DFT results

Task: estimate the MACE-MPA-0 (machine-learned potential) result for SnGeTe$_{2}$ [Cm, #8] (remark: without LO-TO splitting).
Answer: highest phonon wavenumber at q = 0 (without LO–TO splitting) 152 cm^-1

Task: estimate the DFT (PBEsol) result for α-cristobalite silica [P4$_{1}$2$_{1}$2, #92] (+2% biaxial strain parallel to (100)).
Answer: low-frequency dielectric constant 3.9
When unstrained SiO2 (cristobalite, P41212) is measured, the static permittivity is 3.81 (ceramic, microwave frequency).

Q: What does PBE0@PBE give for WO3 [Pm-3m] (+0.5% biaxial strain in the (001) plane)?
A: The calculated direct band gap is 3.777 eV.
In the lab, unstrained WO3 (P21/c) shows a smallest direct gap of 3.5 eV (direct optical gap, photoelectrochemical).

Task: estimate the PBE0@PBE result for CaSnO$_{2}$ (calcium tin oxide) [P4mm, #99].
Answer: calculated direct band gap 2.925 eV

Q: What does PBEsol+D3(BJ) give for Ga$_{5}$Al$_{3}$Se$_{8}$ (gallium aluminum selenide) [P3m1, #156] (-2% biaxial strain parallel to (0001))?
A: The electron effective mass is 0.54 mₑ.

Task: estimate the DFT (PBEsol) result for GaAl$_{3}$N$_{4}$ (gallium aluminum nitride) [C2/m, #12] (-2% biaxial strain parallel to (001)).
Answer: electron effective mass 0.30 mₑ

Q: What does r2SCAN meta-GGA give for CuSnO2 [P4mm]?
A: The mean density of states in a window of roughly ±0.2 eV centred on E$_{F}$ is 0.281 states/eV per atom and the average v$_{F}$ is 4.548 10⁵ m/s.

Q: What does DFT (PBEsol) give for GeSi$_{4}$ [R3m, #160] ([11$\bar{2}$0] axis strained uniaxially by -2.25%)?
A: The strain energy per atom is 5.172 meV atom⁻¹ and the uniaxial stress σ (positive in tension) is -3.607 GPa.

Q: What does SevenNet-0 (machine-learned potential) give for Na2PO8Cl [P3]?
A: The average volume per atom is 24.5 Å³/atom.

Task: estimate the DFT (PBEsol) result for TiNbCN [R3m].
Answer: average volume per atom 10.2 Å³/atom

Task: estimate the rVV10 result for ScGe$_{2}$SbSe$_{5}$ [P3m1, #156].
Answer: mass per unit volume 5.166 g/cc, mean NN distance 2.780 Å, cell parameter a 4.028 Å, length of lattice vector c 16.17 Å and average first-shell bond length around the Se site 2.837 Å

Q: What does DFT-LDA give for rocksalt indium arsenide [Fm$\bar{3}$m, #225]?
A: The mean density of states in a window of roughly ±0.2 eV centred on E$_{F}$ is 0.554 states/eV per atom and the average v$_{F}$ is 8.666 10⁵ m/s.

Q: What does DFT (PBEsol) give for P2O3 [P42/mcm]?
A: The average volume per atom is 10.7 Å³/atom.
In experiments on P2O3 (P21/m), the volume is 16.60 Å³/atom (diffraction).

Task: estimate the DFT (PBE) result for intermetallic MgLa$_{6}$Al [P4/mmm, #123] (remark: doubtful: it includes the strain energy of another functional's geometry).
Answer: enthalpy of formation -0.07 eV atom⁻¹

Task: estimate the DFT (PBEsol) result for cubic aluminum arsenide (+2.25% biaxial strain parallel to (001)) (remark: without LO-TO splitting).
Answer: highest phonon wavenumber at q = 0 (without LO–TO splitting) 345 cm^-1
Experimentally, unstrained AlAs (zinc blende, F-43m) has a highest zone-centre phonon of 363 cm⁻¹ (Raman).

Task: estimate the MACE-MPA-0 (machine-learned potential) result for Y$_{2}$TaNbO$_{8}$ (yttrium tantalum niobium oxide) [Pnc2, #30].
Answer: bulk elastic modulus 159 GPa

Q: What does DFT (PBEsol) give for Sc2AsPO8 [I-4m2] (remark: doubtful)?
A: The electron effective mass is 0.90 mₑ.

Task: estimate the r2SCAN+rVV10 result for HfSi$_{3}$O$_{8}$ [P3m1, #156].
Answer: calculated energy gap 4.88 eV

Task: estimate the DFT (PBEsol) result for silicon carbide [Cm, #8].
Answer: mean density of states in a window of roughly ±0.2 eV centred on E$_{F}$ 0.174 states/eV per atom

Q: What does GFN1-xTB (tight binding) give for Co$_{2}$PtNiSi$_{4}$ (cobalt platinum nickel silicide) [Pm, #6] (remark: doubtful: it relaxed to a cell whose proportions differ from the given one's by over 8%)?
A: The average volume per atom is 13.5 Å³/atom.

Task: estimate the r2SCAN+D3(BJ) result for silver aluminate [I4mm, #107] (under 8 GPa).
Answer: average volume per atom 12.7 Å³/atom
Experimentally, AgAlO2 (P63/mmc) at ambient pressure has a volume of 11.09 Å³/atom (diffraction).

Task: estimate the DFT (PBEsol) result for Mo4AlSe8 [F-43m] (started as Imm2) (remark: doubtful: the cell's symmetry or starting geometry may have kept it from a lower structure).
Answer: calculated energy gap 0.00 eV

Q: What does r2SCAN meta-GGA give for Sc$_{2}$YAlO$_{6}$ (scandium yttrium aluminum oxide) [P$\bar{6}$m2, #187]?
A: The enthalpy of formation is -3.54 eV atom⁻¹.

Task: estimate the DFT (PBE) result for SnGe [F-43m].
Answer: average volume per atom 30.0 Å³/atom

Task: estimate the DFT (PBE) result for MgZn$_{4}$SeTe$_{4}$ [Imm2, #44] ([001] axis strained uniaxially by -2.4%).
Answer: hole eff. mass (directional harmonic avg.) 0.239 mₑ, strain energy per atom 1.955 meV atom⁻¹ and uniaxial stress σ (positive in tension) -0.834 GPa

Q: What does LAK give for K$_{2}$TaNbO$_{6}$ (potassium tantalum niobium oxide) [Amm2, #38]?
A: The average volume per atom is 13.2 Å³/atom.

Task: estimate the r2SCAN meta-GGA result for GaBAs$_{2}$ [P$\bar{4}$m2, #115].
Answer: lowest ω$_{opt}$(Γ) (< 0 if imaginary) 124.0 cm^-1

Q: What does MACE-MPA-0 (machine-learned potential) give for Au$_{2}$MnGeS$_{4}$ [I$\bar{4}$2m, #121]?
A: The enthalpy of formation is -0.21 eV atom⁻¹.

Q: What does rev-vdW-DF2 give for HfZrO4 [I-4m2]?
A: The calculated energy gap is 4.00 eV.

Task: estimate the DFT (PBEsol) result for Pb$_{2}$CoMgO$_{4}$ (lead cobalt magnesium oxide) [P4/mmm, #123].
Answer: mean density of states in a window of roughly ±0.2 eV centred on E$_{F}$ 0.418 states/eV per atom, spin polarisation of the electronic states near the Fermi level -25.73 % and highest spin magnetic moment among all atomic sites 0.592 μB

Q: What does DFT (PBEsol) give for Sr3HfNb2O9 [P4/mmm]?
A: The enthalpy of formation is -3.13 eV atom⁻¹.

Task: estimate the DFT (PBEsol) result for vanadium nitride [P6$_{3}$mc, #186].
Answer: average volume per atom 10.5 Å³/atom
Experimentally, VN (Fm-3m) has a volume of 8.82 Å³/atom (293 K, diffraction).